DFT results

formula & symmetry & system & method & remark & result & experimental value \\
\hline
CoPd & P-6m2 & - & DFT-PBE & - & density of states within about 0.2 eV of the Fermi level 0.988 states/eV per atom; mean Fermi velocity 3.415 10⁵ m/s; spin polarisation near the Fermi level -73.04 %; largest spin moment on one atom 1.937 μB & CoPd (alloy, Fm-3m): ordered moment = 2 μB (for Co, neutron diffuse scattering) \\
VTe₂ (vanadium ditelluride) & - & free-standing 2D crystal, +3% biaxial strain in its plane & DFT (LDA) & - & work function 4.92 eV & - \\
tetragonal STO & I4/mcm & -1% biaxial strain in the (001) plane & AM05+U & - & volume 11.9 Å³/atom & unstrained SrTiO3 (I4/mcm): volume = 11.84 Å³/atom (diffraction) \\
W2SSe3 & Pmm2 & - & rev-vdW-DF2 & - & energy of formation -0.65 eV/atom & - \\
MnZnTe2 & P-3m1 & - & DFT-PBEsol & - & density of states within about 0.2 eV of the Fermi level 0.579 states/eV per atom; mean Fermi velocity 4.215 10⁵ m/s; spin polarisation near the Fermi level 0.76 %; largest spin moment on one atom 3.841 μB & - \\
Ga₄Al₂N₅P & P3m1 & +1.2% biaxial strain in the (0001) plane & DFT-PBE & - & density of states within about 0.4 eV of the Fermi level 0.043 states/eV per atom; energy relative to the unstrained cell 3.544 meV/atom; mean in-plane stress, positive in tension 3.693 GPa & - \\
Ni10Zn3Si3 & Amm2 & -0.75% biaxial strain in the (010) plane & DFT-PBEsol & - & volume 10.9 Å³/atom & - \\
CsCl-type LaMg & - & +1% biaxial strain in the (110) plane & PET-OMAD-S (machine-learned potential) & - & lowest optical phonon at the zone centre (negative if imaginary) 183.4 cm⁻¹ & - \\
ScTaNb₂Mn₂ & Imm2 & -1% biaxial strain in the (001) plane & SevenNet-0 (machine-learned potential) & - & energy relative to the unstrained cell 1.392 meV/atom; mean in-plane stress, positive in tension -1.259 GPa & - \\
BiAs (bismuth arsenide) & P6₃/mmc & - & DFT-PBE & - & energy of formation 0.07 eV/atom & - \\
ZnMn₂Te₄ & Fd-3m & -0.8% biaxial strain in the (110) plane & SevenNet-l3i5 (machine-learned potential) & - & energy relative to the unstrained cell 0.939 meV/atom; mean in-plane stress, positive in tension -0.683 GPa & - \\
InAg₃O₂ & Pmma & - & DFT-PBEsol & doubtful: it includes the strain energy of another functional's geometry & energy of formation -0.15 eV/atom & - \\
Ga₂CS & P3m1 & - & DFT-PBE & - & elastic constant C44 32.19 GPa; longitudinal speed of sound in a polycrystal 5.740 km/s; transverse speed of sound in a polycrystal 3.355 km/s; elastic Debye temperature 431.8 K & - \\
CdCl₂ (cadmium chloride) & R-3m & - & rev-vdW-DF2 & - & elastic constant C33 22.83 GPa; elastic constant C44 6.75 GPa; Poisson's ratio (Hill average) 0.292 & - \\
NbW₂MoSe₈ & Pmm2 & - & MS2 & - & density of states within about 0.4 eV of the Fermi level 0.280 states/eV per atom & - \\
SrY₂CoO₅ & Immm & spins alternating (110) planes & hybrid DFT (HSE06) & - & largest spin moment on one atom 2.421 μB & - \\
Ni₃AgAl₄ & Cmmm & - & PW91 & - & density of states within about 0.2 eV of the Fermi level 0.326 states/eV per atom & - \\
Na3SrYSe4 & P-43m & on the lattice of Na3CaYSe4 & DFT-PBE & - & hole mass (harmonic mean over directions) 1.187 m_e & - \\
GaAlP2 & P-4m2 & - & GFN1-xTB (tight binding) & - & volume 21.9 Å³/atom & - \\
Rb₂PdC₂ & P-3m1 & - & DFT (r2SCAN) & - & volume 26.5 Å³/atom & volume = 26.30 Å³/atom (diffraction) \\
Sc₅In₂N₇ & C2/m & - & DFT-PBE & - & mean electron mass 0.39 m_e & - \\
NaNCO & R3m & - & GLLB-SC & - & hole mass (harmonic mean over directions) 2.631 m_e & - \\
MgZnO2 & Pm & +1.5% shear strain between [001] and [010] & DFT-PBEsol & - & lowest optical phonon at the zone centre (negative if imaginary) 81.34 cm⁻¹; mean electronic relative permittivity 3.876; long-wavelength refractive index (mean over directions) 1.969 & - \\
AlTaO₄ (aluminum tantalate) & R-3m & - & DFT-PBE & - & volume 9.7 Å³/atom & AlTaO4 (C2/m): volume = 11.73 Å³/atom (diffraction) \\
Ni3SeO6 & R3 & +1% biaxial strain in the (10-10) plane & hybrid DFT (HSE06) & not the ground state & net moment 0.60 μB/atom & - \\
Si₃V₂CN₄ & R-3m & - & PET-OMat-S (machine-learned potential) & - & volume 9.1 Å³/atom & - \\
RbZrBr₃ & P6₃/mmc & +4.5% shear strain between [1-100] and [11-20] & PET-OMat-S (machine-learned potential) & doubtful: the cells may differ in a second way, such as a distortion that only some of them made, so their differences needn't come from the stated change & energy relative to the unstrained cell -6.897 meV/atom; shear stress 0.208 GPa & - \\
Mn2PCl & P4mm & on the lattice of Mn2AsCl & rev-vdW-DF2 & - & net moment 0.00 μB/atom & - \\
BaS₂ (barium disulfide) & Cmmm & - & PBE+D3(BJ) & - & volume 28.2 Å³/atom & BaS2 (C2/c): volume = 29.04 Å³/atom (diffraction) \\
Co₂Si (dicobalt silicide) & Fm-3m & spins ferromagnetic & DFT (r2SCAN) & - & net moment 0.36 μB/atom & - \\
Co₂GaSn & P4/mmm & at 9 GPa & DFT-PBE & - & change in volume -5.353 % & - \\
CoAuRuAl & Pmmm & at 9 GPa & DFT (LDA) & - & density of states within about 0.2 eV of the Fermi level 1.222 states/eV per atom; mean Fermi velocity 2.140 10⁵ m/s; spin polarisation near the Fermi level -45.49 %; largest spin moment on one atom 1.333 μB & - \\